Within DFT (LDA), Re2TaS5Se [P3m1] is found to have a net magnetic moment μ of 0.00 Bohr magnetons per atom.
MoCs2OF5 [I4mm] (-1.2% (001) biaxial strain) was studied in DFT-r2SCAN, where its net magnetic moment μ equals 0.11 Bohr magnetons per atom.
the vanadium sulfide VS2 [R-3m] was studied in DFT-HSE06, where its net magnetic moment μ equals 0.33 Bohr magnetons per atom.
the manganese selenide MnSe2 [P-3m1] (with the lattice vectors of MnS2) was studied in DFT-HSE06, where its net magnetic moment μ equals 1.01 Bohr magnetons per atom. Measurements on MnSe2 (P-3m1) find a saturation moment per atom of 1.3 μB (monolayer, film, approximate, MBE-grown on GaSe-seeded GaAs).
Within r2SCAN+SOC, the chromium nitride CrN [P-62m] is found to have a net magnetic moment μ of 0.62 Bohr magnetons per atom.
the samarium rhodium carbide SmRh3C [Pm-3m] was studied in PBEsol+U, where its net magnetic moment μ equals 1.03 Bohr magnetons per atom.
the zirconium copper silicide Zr2Cu3Si [R-3m] was studied in DFT-HSE06, where its net magnetic moment μ equals 0.39 Bohr magnetons per atom.
the Fe-Pt-Pd compound Fe2PtPd [P4/mmm] was studied in TPSS, where its net magnetic moment μ equals 1.69 Bohr magnetons per atom.
the Cu-Rh-Pt compound Cu3Rh2Pt [P3m1] (with the lattice vectors of Ru3Rh2Pt) was studied in DFT-PBEsol, where its net magnetic moment μ equals 0.13 Bohr magnetons per atom.
Within rVV10, the calcium magnesium vanadium iodide CaMgVI6 [P312] (+2% biaxial strain parallel to (0001), zero out-of-plane strain) is found to have a net magnetic moment μ of 0.33 Bohr magnetons per atom.
the Mn-Fe-Pt-Ga compound MnFePtGa [F-43m] (with the lattice vectors of MnFeNiGa) was studied in DFT-HSE06, where its net magnetic moment μ equals 1.66 Bohr magnetons per atom.
LaMnCoGe2 [I-4m2] was studied in DFT-r2SCAN (remark: doubtful), where its net magnetic moment μ equals 0.48 Bohr magnetons per atom.
MoN2F4 [P-1] (uniaxially strained by +1.6% along [100], zero transverse strain) was studied in DFT-HSE06, where its net magnetic moment μ equals 0.29 Bohr magnetons per atom.
TaRhCo4 [F-43m] was studied in DFT-PBEsol, where its net magnetic moment μ equals 0.91 Bohr magnetons per atom.
Within SCAN+rVV10, Co4FeRu3 [Im-3m] is found to have a net magnetic moment μ of 1.90 Bohr magnetons per atom.
Na4Ni3Pd3 [Cm] was studied in PBEsol+SOC, where its net magnetic moment μ equals 0.15 Bohr magnetons per atom.
Within HSE12s, the Ni-Pd-In compound Ni2PdIn [P4/mmm] is found to have a net magnetic moment μ of 0.47 Bohr magnetons per atom.
Within DFT-PBEsol, Co3Al [Fm-3m] is found to have a net magnetic moment μ of 0.98 Bohr magnetons per atom.
Within DFT (LDA), the manganese antimonide MnSb2 [I4/mcm] is found to have a net magnetic moment μ of 0.98 Bohr magnetons per atom.
Within DFT-r2SCAN, the strontium manganese rhodium arsenide SrMnRhAs2 [F222] is found to have a net magnetic moment μ of 0.00 Bohr magnetons per atom.
Within r2SCAN+rVV10, Co4Y2SiGeAs2 [Amm2] is found to have a net magnetic moment μ of 0.30 Bohr magnetons per atom.
Fe2RuAl3 [P4/mmm] was studied in WC, where its net magnetic moment μ equals 0.25 Bohr magnetons per atom.
the potassium iron lead oxide KFePb2O6 [R3] was studied in DFT (LDA) (remark: not the ground state; doubtful: it relaxed to a cell whose proportions differ from the given one's by over 8%), where its net magnetic moment μ equals 0.16 Bohr magnetons per atom.
Within DFT-PBEsol, the Mn-Co-Ni compound Mn4Co3Ni [P4/mmm] is found to have a net magnetic moment μ of 2.07 Bohr magnetons per atom.
Within PBEsol+SOC, the Zr-Ti-Mn compound ZrTiMn4 [F-43m] is found to have a net magnetic moment μ of 0.41 Bohr magnetons per atom.
SnNi4SiO8 [F-43m] was studied in DFT-HSE06, where its net magnetic moment μ equals 0.57 Bohr magnetons per atom.
the titanium vanadium iodide TiVI6 [P-31m] was studied in DFT-r2SCAN (remark: not the ground state), where its net magnetic moment μ equals 0.37 Bohr magnetons per atom.
Heusler Co2MnSi [Fm-3m] was studied in SCAN, where its net magnetic moment μ equals 1.25 Bohr magnetons per atom. When Co2MnSi (Fm-3m) is measured, the saturation moment per atom is 1.27 μB (full-Heusler, bulk).
the manganese aluminum hydride MnAlH6 [R-3] was studied in DFT-PBEsol, where its net magnetic moment μ equals 0.26 Bohr magnetons per atom.
Within PBEsol+SOC, the neodymium iridium silicide NdIrSi3 [I4mm] is found to have a net magnetic moment μ of 0.64 Bohr magnetons per atom.
kesterite SnMnCu2S4 was studied in optB86b-vdW (remark: not the ground state), where its net magnetic moment μ equals 0.62 Bohr magnetons per atom. Experiment gives SnMnCu2S4 (I-42m) a saturation moment per atom of 0.5875 μB (in a saturating field, 1.4 K, vibrating-sample magnetometry).
the Co-Ni compound Co2Ni [P-3m1] was studied in DFT-r2SCAN, where its net magnetic moment μ equals 1.44 Bohr magnetons per atom.